* Sc<sub>4</sub>ZnMgO<sub>8</sub> (F-43m, cubic), +2.4% uniaxial strain along [001], other dimensions held: PBE0 computed lowest direct bandgap 6.019 eV
* ZrHfS<sub>4</sub> (Cmmm, orthorhombic): HSE06@PBE computed lowest direct bandgap 1.252 eV
* MoWS<sub>2</sub>Se<sub>2</sub>, two-dimensional (2D) nanosheet, +3.2% uniaxial strain along a shortest lattice vector, other dimensions held: hybrid DFT (HSE06) computed lowest direct bandgap 1.842 eV
* defect chalcopyrite Ga<sub>2</sub>HgS<sub>4</sub> (I-4, tetragonal), +1.5% biaxial strain in the (001) plane: GW (G0W0@PBEsol) computed lowest direct bandgap 2.606 eV [lab value: unstrained Ga2HgS4 (I-4): smallest direct gap = 2.84 eV]
* R-Nb<sub>2</sub>O<sub>5</sub>: HSE06@PBE computed lowest direct bandgap 4.881 eV [lab value: Nb2O5 (orthorhombic T-phase, Pbam): band gap = 3.42 eV (powder, UV-vis spectroscopy)]
* PbHfCs<sub>4</sub>Cl<sub>12</sub> (R-3m, rhombohedral): HSE06@PBE computed lowest direct bandgap 2.870 eV
* Zr<sub>2</sub>TiHfO<sub>8</sub> (I-42m, tetragonal), +1.5% biaxial strain in the (001) plane: PBEsol+U computed lowest direct bandgap 3.635 eV
* InAlN2 (P3m1): PBE0 computed lowest direct bandgap 2.549 eV [lab value: Al0.5In0.5N (alloy, wurtzite, P63mc): optical gap = 2.56 eV (film, sputtered on sapphire, degenerate n-type 10^20-10^21 cm-3, Burstein-Moss shifted)]
* CaSrNF (R3m), -0.5% biaxial strain in the (0001) plane: DFT (r2SCAN) computed lowest direct bandgap 2.231 eV
* chalcopyrite AlCuSe<sub>2</sub> (I-42d, tetragonal), -1.5% biaxial strain in the (001) plane: hybrid DFT (HSE06) computed lowest direct bandgap 2.353 eV [lab value: unstrained AlCuSe2 (chalcopyrite, I-42d): band gap = 2.7 eV (direct)]
* ZnCd<sub>3</sub>Se<sub>4</sub> (Cm, monoclinic), +2% biaxial strain in the (010) plane: DFT-PBE computed lowest direct bandgap 0.542 eV
* Zn<sub>2</sub>MgO<sub>3</sub> (Imm2, orthorhombic), +1% biaxial strain in the (001) plane: HSE06@PBE computed lowest direct bandgap 3.144 eV [lab value: Zn2MgO3 (alloy, P63mc): band gap = 3.99 eV (film, optical transmission)]
* K2Te (Fm-3m), +4.5% shear strain between [001] and [110]: B3PW91 computed lowest direct bandgap 3.638 eV
* NaSi2N3 (Cmc21), -0.8% uniaxial strain along [010]: GW (G0W0@PBE) computed lowest direct bandgap 6.168 eV
* HfZrO4 (Pmmn): HSE06@PBE computed lowest direct bandgap 6.261 eV
* GaInPAs (R3m, rhombohedral), +1.5% uniaxial strain along [11-20]: HSE06@PBE computed lowest direct bandgap 0.595 eV
* Ba2SnTiO6 (P4/mmm): PBEsol0 computed lowest direct bandgap 4.147 eV
* ilmenite TiMgO<sub>3</sub>: mBJ computed lowest direct bandgap 4.508 eV [lab value: band gap = 3.7 eV (geikielite)]
* ScNO4 (I41/amd): hybrid DFT (HSE06) computed lowest direct bandgap 5.469 eV
* CdZnW2O8 (P2), +1.5% biaxial strain in the (010) plane: DFT-PBE computed lowest direct bandgap 3.031 eV
* GaTlY<sub>2</sub>O<sub>6</sub> (R3, rhombohedral): PBE0 computed lowest direct bandgap 3.776 eV
* 3C-GeC, +2.4% uniaxial strain along [111]: GW (G0W0@PBE) computed lowest direct bandgap 3.542 eV
* Cd2ZnCl6 (P-3m1), +4.5% uniaxial strain along [11-20]: PBE+D4 computed lowest direct bandgap 3.597 eV
* SnGeSeTe (Pmc2<sub>1</sub>, orthorhombic), +2% biaxial strain in the (100) plane: r2SCAN+rVV10 computed lowest direct bandgap 0.957 eV
* LaF<sub>3</sub> (P-3m1, trigonal), at 12 GPa: HSE06@PBE (remark: doubtful) computed lowest direct bandgap 9.239 eV [lab value: LaF3 (P-3c1) at ambient pressure: optical gap = 10.1 eV (295 K, synchrotron VUV absorption edge)]
* MgS (P6<sub>3</sub>mc, hexagonal): DFT-PBEsol computed lowest direct bandgap 3.326 eV
* orthorhombic tridymite (SiO2) (C2221), -0.75% uniaxial strain along [100]: HSE06@PBE computed lowest direct bandgap 7.377 eV [lab value: unstrained SiO2 (P42/mnm): optical gap = 8.75 eV (single crystal, 290 K, optical absorption threshold)]
* InBAlN<sub>3</sub> (P2<sub>1</sub>, monoclinic), -3.6% uniaxial strain along [010]: HSE06@PBE computed lowest direct bandgap 3.743 eV
* WMoTe4, sheet, +1.6% biaxial strain in its plane: DFT (r2SCAN) (remark: doubtful: the k-points may have missed a band edge, or a crossing of bands) computed lowest direct bandgap 0.986 eV
* Al<sub>2</sub>GaInS<sub>6</sub> (Cm, monoclinic): DFT-PBE computed lowest direct bandgap 1.375 eV
* Cd<sub>2</sub>Sb<sub>2</sub>O<sub>7</sub> (Fd-3m, cubic), -1% biaxial strain in the (001) plane: HSE06@PBE computed lowest direct bandgap 2.053 eV
* Al<sub>3</sub>GaB<sub>2</sub>P<sub>6</sub> (Cm, monoclinic): PBEsol+D3(BJ) computed lowest direct bandgap 0.700 eV